DFT results

PET-OMat-S (machine-learned potential) run on nickel palladium silicide NiPdSi2 [P21, #4] (remark: without LO-TO splitting) finished: highest zone-center phonon frequency = 328 cm⁻¹
SevenNet-l3i5 (machine-learned potential) run on HfZrNbN3 [I4mm] (remark: without LO-TO splitting) finished: highest zone-center phonon frequency = 533 cm⁻¹
PBEsol run on zirconium silicate [P21212, #18] (remark: without LO-TO splitting) finished: highest zone-center phonon frequency = 801 cm⁻¹ [expt.: ZrSiO4 (zircon, tetragonal, I41/amd): highest zone-centre phonon 1008 cm⁻¹ (Raman spectroscopy)]
PBE run on NaCl-type lanthanum monoselenide, at 3 GPa (remark: without LO-TO splitting) finished: highest zone-center phonon frequency = 190 cm⁻¹
PBE run on zinc-blende GaP [F-43m] (remark: without LO-TO splitting) finished: highest zone-center phonon frequency = 343 cm⁻¹ [expt.: highest zone-centre phonon 367.3 cm⁻¹ (zinc blende, 300 K, Raman scattering)]
PBEsol run on Ti-Ta-Ru-Cu compound TiTaRuCu [P4mm, #99] (remark: without LO-TO splitting) finished: highest zone-center phonon frequency = 275 cm⁻¹
PET-MAD-S 1.6 (machine-learned potential) run on Ti2SiGe [Pmmm, #47] (remark: without LO-TO splitting) finished: highest zone-center phonon frequency = 376 cm⁻¹
SevenNet-l3i5 (machine-learned potential) run on rubidium cesium scandium fluoride Rb2CsScF6 [I4/m, #87] (remark: without LO-TO splitting) finished: highest zone-center phonon frequency = 472 cm⁻¹
PBEsol run on NaNbSe2 [P63/mmc], -1.2% biaxial strain in the (0001) plane (remark: without LO-TO splitting) finished: highest zone-center phonon frequency = 321 cm⁻¹
optB88-vdW run on hcp Ag [P63/mmc], +2.4% biaxial strain in the (10-10) plane (remark: without LO-TO splitting) finished: highest zone-center phonon frequency = 164 cm⁻¹
PBEsol run on NiAs-type CuSn [P63/mmc, #194], +1% axial strain in the [0001] direction (remark: without LO-TO splitting) finished: highest zone-center phonon frequency = 226 cm⁻¹
PBEsol run on gallium nitride (remark: without LO-TO splitting) finished: highest zone-center phonon frequency = 675 cm⁻¹ [expt.: highest zone-centre phonon 692 cm⁻¹ (300 K, inelastic x-ray scattering)]
PBE+D3 run on cassiterite (tin dioxide), +2% (001) biaxial strain (remark: without LO-TO splitting) finished: highest zone-center phonon frequency = 668 cm⁻¹ [expt.: unstrained SnO2 (rutile, P42/mnm): highest zone-centre phonon 782 cm⁻¹ (single crystal, B2g, Raman active)]
PET-OMat-S+D3(BJ) (machine-learned potential) run on MoSeTe [R3m, #160] (remark: without LO-TO splitting) finished: highest zone-center phonon frequency = 321 cm⁻¹
LDA run on C54-titanium disilicide (remark: without LO-TO splitting) finished: highest zone-center phonon frequency = 446 cm⁻¹
SevenNet-0+D3(BJ) (machine-learned potential) run on gallium aluminum nitride Ga3AlN4 [P3m1, #156] (remark: without LO-TO splitting) finished: highest zone-center phonon frequency = 718 cm⁻¹